Simulation summary

| compound | symmetry | theory | result | expt. |
|---|---|---|---|---|
| VF3 | Fd-3m | a test of r2SCAN+U's magnetic order (no splitting calculated) | average altermagnetic spin splitting (HSE06) 0.000 eV | - |
| PdTa<sub>2</sub>S<sub>5</sub> | C2/m | r2SCAN+rVV10 | formation energy per atom -1.03 eV/atom | - |
| RbKGe<sub>2</sub>Cl<sub>6</sub> | Pm | r2SCAN+rVV10 | magnetization M 0.00 Bohr magnetons per atom | - |
| GaAl<sub>3</sub>N<sub>4</sub> | P6<sub>3</sub>mc | r2SCAN | magnetization M 0.00 Bohr magnetons per atom | - |
| L21 Co<sub>2</sub>HfAl | - | r2SCAN | ρ 9.80 g/cm³; formation energy with respect to competing phases -80 meV/atom; atomization energy per atom 5.41 eV/atom; D(E<sub>F</sub>) 0.23 per eV per atom | - |
| scheelite-type RbIO<sub>4</sub> | - | rev-vdW-DF2 | cell volume per atom 19.0 Å^3/atom | volume = 19.04 Å³/atom (diffraction) |
| Cs<sub>2</sub>KAgF<sub>6</sub> | Fm-3m | r2SCAN | shear modulus 18 GPa; Young's modulus (Y) 46 GPa | - |
| NaMn<sub>4</sub>As<sub>3</sub> | P4/mmm | PBE | formation energy per atom -0.17 eV/atom | - |